{"formula": "Cd2PbSSe2", "sg": "P-3m1, #164", "xc": "PBE", "remark": "without LO-TO splitting", "top zone-centre optical mode [cm^-1]": 200}
{"formula": "ZrOSe", "sg": "P213", "xc": "PBEsol", "remark": "without LO-TO splitting", "top zone-centre optical mode [cm^-1]": 528}
{"formula": "CoCu", "sg": "Pmm2", "xc": "MEAM (force field)", "remark": "without LO-TO splitting", "top zone-centre optical mode [cm^-1]": 259}
{"formula": "Cu3CdO4", "sg": "P3m1, #156", "xc": "PET-OMat-S (machine-learned potential)", "remark": "without LO-TO splitting", "top zone-centre optical mode [cm^-1]": 484}
{"formula": "ScGe2SbTe5", "sg": "P3m1, #156", "xc": "rVV10", "remark": "without LO-TO splitting", "top zone-centre optical mode [cm^-1]": 219}
{"formula": "NiAs-type aluminum phosphide", "case": "(0001) biaxial strain, ε_∥ = +1%, ε_⊥ = 0", "xc": "r2SCAN", "remark": "without LO-TO splitting", "top zone-centre optical mode [cm^-1]": 452}
{"formula": "Pb2ZrTiO6", "sg": "P4mm", "xc": "PBEsol", "remark": "without LO-TO splitting", "top zone-centre optical mode [cm^-1]": 763}
{"formula": "GeSi3", "sg": "P3m1", "case": "+2.4% biaxial strain in the (0001) plane", "measured": "Si0.75Ge0.25 (diamond-type random alloy, Fd-3m): highest zone-centre phonon = 502 cm⁻¹ (film, 300 K, Raman scattering)", "xc": "PBEsol", "remark": "without LO-TO splitting", "top zone-centre optical mode [cm^-1]": 465}
{"formula": "SnSi7", "sg": "R3, #146", "xc": "PET-MAD-S 1.6 (machine-learned potential)", "remark": "without LO-TO splitting", "top zone-centre optical mode [cm^-1]": 468}
{"formula": "ZnMgO2", "sg": "Pmc21, #26", "case": "uniaxial strain ε = +0.8% along [100]", "xc": "rigid-ion Morse (force field)", "remark": "without LO-TO splitting", "top zone-centre optical mode [cm^-1]": 639}
{"formula": "Cu3Au-type Ir3V", "xc": "MACE-MPA-0 (machine-learned potential)", "remark": "without LO-TO splitting", "top zone-centre optical mode [cm^-1]": 184}
{"formula": "In3Ga2AlN6", "sg": "P3m1", "xc": "PET-OMAD-S (machine-learned potential)", "remark": "without LO-TO splitting", "top zone-centre optical mode [cm^-1]": 731}